DFT results

r2SCAN meta-GGA gives Mn4N3 (space group I4/mmm) a ΔH_f of -0.56 eV per atom.

r2SCAN meta-GGA gives KSc3Se4 (space group R-3m) a ΔH_f of -1.84 eV per atom.

GGA-PBEsol gives Ca3Pt4Cd8 (space group Fm-3m) a ΔH_f of -0.51 eV per atom.

r2SCAN meta-GGA predicts that Sr10MnRu4O20 (space group I4/mmm) has a ΔH_f of -2.44 eV per atom.

r2SCAN meta-GGA predicts that monoclinic Ti4N (space group C2/m) has a ΔH_f of -0.86 eV per atom.

r2SCAN meta-GGA predicts that LaYMn4Si4 (space group P4/mmm) has a ΔH_f of -0.63 eV per atom.

r2SCAN meta-GGA predicts that ruthenarsenite (ruthenium arsenide) has a ΔH_f of -0.31 eV per atom.

r2SCAN meta-GGA predicts that rhombohedral K4MnBr6 (space group R-3c) has a ΔH_f of -1.80 eV per atom.

HSE06 hybrid DFT predicts that tetragonal BaSr3Ti4O12 (space group I4mm) has a ΔH_f of -3.26 eV per atom.

r2SCAN meta-GGA predicts that orthorhombic pentalithium aluminate (space group Pbca) has a ΔH_f of -2.40 eV per atom.

r²SCAN+rVV10 predicts that orthorhombic AuGaTe2 (space group Ibam) has a ΔH_f of -0.26 eV per atom.

r²SCAN+rVV10 predicts that arsenopyrite-type cobalt diantimonide has a ΔH_f of -0.11 eV per atom. When CoSb2 (P21/c) is measured, the formation enthalpy is -54 kJ/mol (298 K).

r2SCAN meta-GGA gives Cs2Li3GaO4 (space group Ibam) a ΔH_f of -1.92 eV per atom.

r2SCAN meta-GGA gives CsTaSBr4 (space group C2) a ΔH_f of -1.39 eV per atom.

rev-vdW-DF2 gives trigonal BiSb2Te3 (space group P-3m1) a ΔH_f of -0.14 eV per atom.

r2SCAN meta-GGA predicts that orthorhombic Sr5Rh14B10 (space group Fmmm) has a ΔH_f of -0.63 eV per atom.

r2SCAN meta-GGA predicts that monoclinic Mg4SiS6 (space group Cc) has a ΔH_f of -1.41 eV per atom.

rev-vdW-DF2 predicts that MnP-type platinum monogermanide has a ΔH_f of -0.45 eV per atom. Measurements on it find a formation enthalpy of -90.79 kJ/mol (direct synthesis calorimetry).

rev-vdW-DF2 gives NbSe5 (space group C2/m) (no spin) a ΔH_f of -0.38 eV per atom.

r2SCAN meta-GGA predicts that ZnBe3Se4 (space group I-42m) has a ΔH_f of -0.90 eV per atom.

r2SCAN meta-GGA gives Sc2Si3 (space group Fdd2) a ΔH_f of -0.60 eV per atom.

r2SCAN meta-GGA predicts that orthorhombic LaFe2Al10 (space group Cmcm) has a ΔH_f of -0.29 eV per atom.

r2SCAN meta-GGA predicts that perovskite yttrium chromite has a ΔH_f of -3.21 eV per atom.

r2SCAN meta-GGA predicts that tetragonal MgMnGe (space group P4/nmm) has a ΔH_f of -0.30 eV per atom.